When Mo5Nb2 (space group R-3m, rhombohedral) is calculated with r2SCAN meta-GGA, the N(E) within ~0.2 eV of EF is 0.473 states/eV per atom.

We ran SG4 on HgCu2Sc3 (space group P4/mmm, tetragonal) and found that its volume is 18 A^3/atom.

When TiMoSnS6 (space group R3) is calculated with r²SCAN+rVV10, the D_calc is 4.048 g/cm3, the mean distance to the closest neighbouring atom is 2.386 angstrom, the lattice parameter along the a axis is 6.194 angstrom, the c lattice constant is 16.85 angstrom and the ⟨d⟩ from the Mo site to its 6 NNs is 2.426 angstrom.

We ran r2SCAN meta-GGA on InHg2Y2 (space group P4/mbm, tetragonal) (biaxial ε∥ = -3%, (100) plane) and found that its c lattice constant is 3.936 angstrom, its D_calc is 9.277 g/cm3, its mean distance to the closest neighbouring atom is 2.956 angstrom, its shortest In–neighbor distance in the first coordination shell is 3.012 angstrom, its maximum first-shell In–neighbour separation r_max is 3.234 angstrom and its εzz (z normal to the (100) plane) is 3.785 %.

We ran HSE06 hybrid DFT on β-TeO3 (uniaxially strained by -2.4% along [0001]) and found that its theoretical direct band gap is 3.153 eV, its harmonic average of the effective mass of holes over crystal directions is 3.373 m_0, its energy relative to the unstrained structure is 4.672 meV/atom and its uniaxial normal stress (compression negative) is -5.248 GPa.

When HfN (space group F-43m, cubic) is calculated with DFT-LDA (remark: doubtful: it includes the strain energy of another functional's geometry), the total-energy difference E − E_P63/mmc is 360.6 meV/atom.

We ran DFT-LDA on OsO4 (space group C2/c, monoclinic) (under 1.5 GPa) and found that its volume is 13 A^3/atom. Measurements on OsO4 (C2) at ambient pressure find a volume of 16.43 Å³/atom (diffraction).

When InAl7As7P (space group Cm) (+3% biaxial strain in the (100) plane) is calculated with r2SCAN meta-GGA, the volume is 24 A^3/atom.

When Sm3LaN4 (space group Pm-3m, cubic) is calculated with r2SCAN meta-GGA, the total magnetic moment per atom is 1.9 Bohr magnetons per atom.

When WMg6O8 (space group Fm-3m, cubic) is calculated with LDA (VWN), the theoretical bandgap is 0.0 eV.

We ran MS0 on Al7P2As3Sb2 (space group R3m, rhombohedral) and found that its theoretical bandgap is 0.8 eV.

We ran MACE-MPA-0 (machine-learned potential) on NiAg8 (space group I4/mmm, tetragonal) (biaxial ε∥ = -1.5%, (001) plane) and found that its energy relative to the unstrained structure is 1.894 meV/atom and its ⟨σ∥⟩ (tension positive) is -1.236 GPa.

When palmierite-type Ba3Nb2O8 (space group R-3m) is calculated with rSCAN, the volume is 17 A^3/atom. Measurements on Ba3Nb2O8 (R-3m) find a volume of 17.29 Å³/atom (diffraction).

When PdTe (space group P63mc) is calculated with DFT (PBEsol), the N(E) within ~0.2 eV of EF is 0.819 states/eV per atom, the Fermi velocity averaged over the Fermi surface is 5.454 10⁵ m/s and the total-energy difference E − E_P63/mmc is 276.1 meV/atom.

When Tl6ScCa (space group P4/mmm, tetragonal) is calculated with N12, the N(E) within ~0.2 eV of EF is 0.676 states/eV per atom.

When Ag12Ga3Sn (space group P4/mmm) is calculated with PET-OMat-S (machine-learned potential), the modulus of rigidity (Hill average) is 15.24 GPa, the E_VRH is 42.92 GPa, the elastic stiffness constant C11 is 93.05 GPa, the elastic stiffness constant C12 is 64.64 GPa, the elastic stiffness constant C13 is 75.14 GPa and the elastic stiffness constant C33 is 83.40 GPa.